First-principles data

When Cu3AuF8 (P-1) is calculated with r2SCAN+U, the mean atomic volume is 13.2 Å3/atom.

We ran DFT-r2SCAN on Sr3Pd6In2 (Im-3m, #229) and found that its mean atomic volume is 22.5 Å3/atom.

We ran DFT-r2SCAN on La2Pd4Al3Ge (P-4m2, #115) and found that its mean atomic volume is 19.6 Å3/atom.

When K2RhH2F8 (P21/c, #14) is calculated with DFT-r2SCAN, the mean atomic volume is 14.0 Å3/atom.

When Zr2N (I41/amd, #141) is calculated with DFT-r2SCAN, the mean atomic volume is 16.4 Å3/atom.

When HfRhBi (F-43m, #216) is calculated with DFT-r2SCAN, the mean atomic volume is 21.6 Å3/atom.

When PdZn2 (C2/c, #15) is calculated with DFT-r2SCAN, the mean atomic volume is 14.0 Å3/atom.

When ScCo4Sn4Ge2 (I-42m) is calculated with DFT-r2SCAN, the mean atomic volume is 16.9 Å3/atom.

We ran DFT-r2SCAN on VRh4CuGa2 (P4/mmm, #123) and found that its mean atomic volume is 13.3 Å3/atom.

We ran DFT-r2SCAN on CeEuAgSi3 (Fmmm) and found that its mean atomic volume is 21.9 Å3/atom.

We ran DFT-r2SCAN on ZrMn4Pt15 (P4/mmm, #123) and found that its mean atomic volume is 15.2 Å3/atom.

When FeRh6Ir5 (Immm) is calculated with DFT-r2SCAN, the mean atomic volume is 13.8 Å3/atom.

When C13H14Br2Ti (C2/c, #15) is calculated with r2SCAN+rVV10, the mean atomic volume is 10.4 Å3/atom.

When OsOBr2 (Immm, #71) is calculated with r2SCAN+rVV10, the mean atomic volume is 20.8 Å3/atom.

We ran r2SCAN+rVV10 on Na2LaBr4 (Imma, #74) and found that its mean atomic volume is 32.3 Å3/atom.

When Zr2AsPS2 (Imm2, #44) is calculated with DFT-r2SCAN, the mean atomic volume is 18.7 Å3/atom.

When TlPdIO6 (P312, #149) is calculated with DFT-r2SCAN, the mean atomic volume is 16.1 Å3/atom.

When Y6NiSe5 (C2/m) is calculated with DFT-r2SCAN, the mean atomic volume is 24.1 Å3/atom.

We ran r2SCAN+U on Ac3AgCo2O9 (Cc, #9) and found that its mean atomic volume is 12.8 Å3/atom.

We ran DFT-r2SCAN on Y6CSe5 (C2/m, #12) and found that its mean atomic volume is 22.9 Å3/atom.

When HoAu2In (Fm-3m) is measured, the volume is 20.27 Å³/atom (diffraction). We ran DFT-r2SCAN on HoAu2In (Fm-3m, #225) and found that its mean atomic volume is 20.6 Å3/atom.

When Ca4Mg4Ru3H22 (P-43m, #215) is calculated with DFT-r2SCAN, the mean atomic volume is 9.6 Å3/atom.

We ran DFT-r2SCAN on Y4Ni2Ga5 (P2/m, #10) and found that its mean atomic volume is 20.2 Å3/atom.

When Mg6Ag5Bi (Immm, #71) is calculated with DFT-r2SCAN, the mean atomic volume is 19.4 Å3/atom.

When KLiPbCl4 (P21/m, #11) is calculated with r2SCAN+rVV10, the mean atomic volume is 25.9 Å3/atom.

We ran r2SCAN+rVV10 on CsMoO2Cl3 (Imma, #74) and found that its mean atomic volume is 26.9 Å3/atom.

We ran r2SCAN+U on Cs2RbUCl6 (Pmmn, #59) and found that its mean atomic volume is 41.1 Å3/atom.

We ran DFT-r2SCAN on Ag2PbSiS4 (I222) and found that its mean atomic volume is 21.9 Å3/atom.

We ran DFT-r2SCAN on RuO3 (P6322, #182) and found that its mean atomic volume is 10.5 Å3/atom.

Experimentally, Cs6Ho21Te34Cl (C2/m) has a volume of 36.34 Å³/atom (293 K, diffraction). When Cs6Ho21Te34Cl (C2/m, #12) is calculated with r2SCAN+rVV10, the mean atomic volume is 36.2 Å3/atom.

When TaW2Mo3 (P4/mmm) is calculated with DFT-r2SCAN, the mean atomic volume is 16.1 Å3/atom.

When qtz-C8H4F6N4Zn is calculated with r2SCAN+rVV10, the mean atomic volume is 11.5 Å3/atom.